Task: estimate the MACE-MPA-0 (machine-learned potential) result for MgIrZn2O6 in R3 (P = 15 GPa).
Answer: cell volume per atom 10.0 Å3/atom

Q: What does PET-MAD-S 1.6 (machine-learned potential) give for Ag2CuIn in P3m1 (P = 16 GPa)?
A: The cell volume per atom is 15.2 Å3/atom.

Task: estimate the SevenNet-l3i5 (machine-learned potential) result for Ru2NiCu2Al5 in Cm.
Answer: cell volume per atom 14.4 Å3/atom

Q: What does DFT (LDA) give for CH3Br in Cmc21?
A: The cell volume per atom is 11.2 Å3/atom.

Experiment gives unstrained Fe3Se4 (C2/m) a volume of 17.70 Å³/atom (diffraction).
Q: What does DFT-PBEsol give for triiron tetraselenide in C2/m (uniaxial [100] strain of -2%)?
A: The cell volume per atom is 15.0 Å3/atom.

Q: What does DFT-PBEsol give for SrPtF6 in Fm-3m (+3% equibiaxial strain in (001))?
A: The cell volume per atom is 21.1 Å3/atom.

Q: What does rev-vdW-DF2 give for RaO10 in P4/mmm?
A: The cell volume per atom is 18.4 Å3/atom.

Task: estimate the DFT-HSE06 result for Cd3Be2STe4 in Cm.
Answer: cell volume per atom 27.5 Å3/atom